First-principles data

## CuGeAsSe (R3m)
Boltzmann equation in the hybrid HSE06 results
remark: without scattering by electrons; metallic, and in good metals electrons carry most of the heat; the lattice part leaves out scattering by electrons, so may be too high
ratio of κ_L along the most conductive direction to that along the least conductive at 300 K (Boltzmann transport, HSE06): 1.37
lattice thermal conductivity along the least conductive direction at 300 K (BTE, HSE06): 9.54 W/(m K)
directionally averaged HSE06 κ_L at 300 K: 11.9 W/(m K)

## AuAsS (Pca21)
r2SCAN+D4 results
modulus of rigidity: 20 GPa
elastic modulus: 53 GPa

## Mn2VO5 (C2/c, monoclinic), gap: HSE06, wavelength: 193, period: 100, width: 30, height: 300
Meep, on r2SCAN with the gap of HSE06 results
wire-grid polarizer transmittance at 193 nm: 9 %

## ScPb3 (Pm-3m)
r²SCAN results
magnetization M: 0.0 μB per atom

## Na2S (Pnma, orthorhombic)
rev-vdW-DF2 results
magnetization M: 0.0 μB per atom

## Ti6Si2B (P-62m, hexagonal)
anisotropic Eliashberg theory in r2SCAN results
superconducting transition temperature from anisotropic Eliashberg theory in r2SCAN, including any correction for spin-orbit coupling: 0.0 K

## YHf3N4 (Cmmm, orthorhombic)
r²SCAN results
E_f: -1.9 eV per atom

## SbSe2 (C2/m, monoclinic), (11-5) slab
r²SCAN results
surface formation energy: 0.3 J m-2

## Y4Zr3O12 (P-1, triclinic), (111) slab
r²SCAN results
ionization energy: 6.3 eV

## InGeSe (R-3m, rhombohedral)
r²SCAN results
V/N: 28 A^3/atom

## BaCuTeF (P4/nmm, tetragonal), (102) slab
r²SCAN results
ionization energy: 3.2 eV

## Y3InO6 (R-3, rhombohedral)
r2SCAN0 results
ε_inf: 3.46
frequency of the lowest Γ-point optical mode: 101 cm-1
top of the phonon spectrum at Γ with the LO–TO correction applied: 652 cm-1

## chalcopyrite CdSiAs2 (I-42d, tetragonal)
HSE results
calculated lowest direct bandgap: 1.51 eV
measured: band gap = 1.6 eV

## ScAl3N4 (Cm, monoclinic)
HSE results
magnetization M: 0.0 μB per atom

## orthorhombic ZnSiN2 (Pna21), temperature: 300
Boltzmann equation in PET-MAD, on a structure that the potential relaxed and DFT didn't results
average lattice thermal conductivity at 300 K from the Boltzmann transport equation with a machine-learned potential: 50.38 W/(m K)
maximum directional lattice thermal conductivity κ_lat at T = 300 K (BTE with MLIP force constants): 53.69 W/(m K)
lattice contribution to the thermal conductivity at 300 K, minimized over direction (Boltzmann equation, ML interatomic potential): 47.75 W/(m K)
κ_ph anisotropy ratio (max/min, 300 K, MLFF + BTE): 1.12
isotopically pure mean κ_L at 300 K (MLIP, BTE): 52.29 W/(m K)
average fractional linewidth Γ/ω at T = 300 K from the phonon BTE with an ML potential: 0.75 %

## SrCu(SO3)2 (C2/c, monoclinic)
r2SCAN+U results
modulus of rigidity: 27 GPa
elastic modulus: 70 GPa

## CaCo2O4 (Pnma, orthorhombic)
r²SCAN results
E_f: -1.9 eV per atom

## ScOsB2 (Pnma, orthorhombic)
r²SCAN results
E_f: -0.7 eV per atom

## alpha-MoSi2 (I4/mmm)
G₀W₀@r2SCAN results
τ_e at 2 eV (G₀W₀): 21.7 fs
inelastic mean free path (IMFP) of 2 eV electrons from G₀W₀: 12.6 nm
inelastic mean free path (IMFP) of 5 eV electrons from G₀W₀: 3.3 nm
G0W0 hole lifetime at 2 eV: 20.8 fs
hole λ_inel (2 eV, G₀W₀): 8.1 nm

## MgAs2 (I4122, tetragonal)
r²SCAN results
E_f: -0.4 eV per atom

## Ag2MgSiS4 (Pc, monoclinic)
r2SCAN+rVV10 results
magnetization M: 0.0 μB per atom

## wurtzite-stannite Cu2CdGeS4
ensemble Monte Carlo (on r2SCAN's valleys corrected by HSE06) results
average electron transit velocity for the first 50 nm traveled in a 100 kV/cm field: 2.73 10⁷ cm/s
v_drift (electrons, F = 100 kV/cm): 0.91 10⁷ cm/s

## Co3B (I-4)
r²SCAN results
incompressibility: 251 GPa

## stannite Cu2HgSiTe4 (I-42m, tetragonal)
HSE results
calculated energy gap: 0.9 eV

## melilite-type Sr2MgGe2O7, (101) slab
r2SCAN+rVV10 results
surface formation energy: 1.1 J m-2

## Sc4Te5Se (C2/m, monoclinic)
r²SCAN results
modulus of rigidity: 24 GPa
elastic modulus: 60 GPa

## SiSe (Cmc21)
HSE results
calculated lowest direct bandgap: 1.13 eV
calculated band gap including spin-orbit coupling: 1.01 eV

## Pd3Te8 (R-3, rhombohedral)
r2SCAN+rVV10 results
magnetization M: 0.0 μB per atom

## NiMn2V3(AsO4)6 (R3, rhombohedral)
r2SCAN+U results
maximum local magnetic moment: 4.32 μ_B
spontaneous magnetization: 0.07 T
energy change from FM to the most stable non-FM ordering: -4 meV per magnetic atom

## Sm2MnRhO6 (P-1, triclinic)
r²SCAN results
V/N: 12 A^3/atom

## Sc4Ir2Pd (I4/mmm, tetragonal)
r²SCAN results
incompressibility: 107 GPa

## SrCd2O3 (Immm, orthorhombic), (010) slab
r²SCAN results
remark: perhaps lowered by a distortion
surface formation energy: 0.7 J m-2